Compound; Symmetry; System; Theory; Remark; Result; experiment
hexagonal barium monosulfide; P63/mmc, no. 194; under uniaxial strain of +0.8% in the [1-100] direction; HSE06@PBE; -; computed band gap Eg 3.29 eV; unstrained BaS (Fm-3m): band gap = 4.0 eV
orthorhombic TiTa2Al9; Fmmm, no. 69; -; EAM (force field); without LO-TO splitting; highest optical phonon frequency at Γ 298 cm⁻¹; -
GeSi3; P3m1; +3% biaxial strain in the (0001) plane, other dimensions held; r²SCAN; without LO-TO splitting; highest optical phonon frequency at Γ 468 cm⁻¹; Si0.75Ge0.25 (diamond-type random alloy, Fd-3m): highest zone-centre phonon = 502 cm⁻¹ (film, 300 K, Raman scattering)
CdBr2; -; sheet; revPBE+D3(BJ); -; EA 3.68 eV; -
Ni6InBi; Pmm2; -; PBE; -; "density 10.33 g/cm³; mean NN distance 2.562 Å; unit-cell parameter a 4.291 Å; lattice parameter b 5.386 Å; c 4.700 Å; mean distance between the indium site and the 12 closest atoms 2.692 Å"; -
cubic KBH4; F-43m; +2% uniaxial strain along [110]; PBE; doubtful; average electron effective mass 0.70 m_0; -
TaNbP2; Imm2; Imm2 order with 50% unlike pairs; r²SCAN; -; mean atomic volume 15.8 Å³ per atom; -
simple cubic elemental bismuth; -; -; SCAN; -; B0 55 GPa; Bi (I, R-3m): bulk modulus = 31.5 GPa
monoclinic AlGaHfMoO8; Cm, no. 8; (010) biaxial strain, ε = +2.4%; r²SCAN; doubtful; hole effective mass (harmonic mean over directions) 5.972 m_0; -
cubic HfSi5N8; F-43m, no. 216; -; WC; -; computed band gap Eg 3.14 eV; -
InGaP2; P3m1; +1.6% uniaxial strain along [0001]; LDA; -; "unit-cell parameter a 3.941 Å; c 13.31 Å; density 4.572 g/cm³; mean NN distance 2.413 Å; shortest P nearest-neighbour distance 2.357 Å; d_max from P to its first coordination shell 2.549 Å"; -
tetragonal GeSnSeTe; P4/mmm, no. 123; -; PET-MAD-S 1.6 (machine-learned potential); -; mean atomic volume 27.3 Å³ per atom; -
rhombohedral TiMo2Ni9; R3m, no. 160; -; PBEsol; -; "unit-cell parameter a 5.016 Å; c 18.87 Å; density 9.305 g/cm³; mean NN distance 2.487 Å; shortest Ni nearest-neighbour distance 2.454 Å; d_max from Ni to its first coordination shell 2.633 Å"; -
monoclinic H4NiO2BrCl; Cm, no. 8; -; PBE; -; max. atomic spin moment ms 1.500 μ_B; -
orthorhombic diantimony triselenide; Pnma, no. 62; under uniaxial strain of +1.5% in the [010] direction; PBEsol+D3(BJ); -; computed min. direct gap 0.733 eV; unstrained Sb2Se3 (orthorhombic, Pnma): smallest direct gap = 1.17 eV (298 K)
3R-niobium(IV) sulfide; -; -; r2SCAN+rVV10; -; "density of states within about 0.2 eV of the Fermi energy 0.840 states/eV per atom; avg. Fermi velocity vF 2.473 10⁵ m/s"; -
monoclinic Co3NiC2; Pm, no. 6; (001) biaxial strain, ε = +2.4%; PBEsol; -; "density of states within about 0.2 eV of the Fermi energy 0.644 states/eV per atom; half-trace of the in-plane stress tensor (compression negative) 7.328 GPa"; -
tetragonal tantalum dioxide fluoride; P42/mmc, no. 131; at p = 3 GPa; PBE; doubtful; average electron effective mass 0.56 m_0; -
orthorhombic LuSc2N3; Immm, no. 71; under uniaxial strain of +0.8% in the [001] direction; r²SCAN; without LO-TO splitting; highest optical phonon frequency at Γ 560 cm⁻¹; -
GeGa2Sb2Se7; P3m1; -; rVV10; -; heat of formation -0.30 eV/atom; -
tetragonal Sn2HfTiO6; I4mm, no. 107; same cell size and shape as Ge2HfTiO6; MACE-MPA-0 (machine-learned potential); -; lowest ω_opt(Γ) (< 0 if imaginary) -62.32 cm⁻¹; -
TaMnGe4; C2/m; +2.4% uniaxial strain along [010]; PBE; -; net magnetic moment μ 0.21 Bohr magnetons per atom; -
hexagonal NbW2MoSe8; P-6m2, no. 187; -; GFN1-xTB (tight binding); -; "density of states within about 0.4 eV of the Fermi energy 0.277 states/eV per atom; VRH shear modulus G 26.59 GPa; polycrystalline Young's modulus (Hill) 68.14 GPa; second-order elastic constant C11 143.9 GPa; second-order elastic constant C12 28.07 GPa; second-order elastic constant C13 13.13 GPa"; -
sulvanite-type Cu3NbTe4; -; -; HSE06; -; computed band gap Eg 1.50 eV; -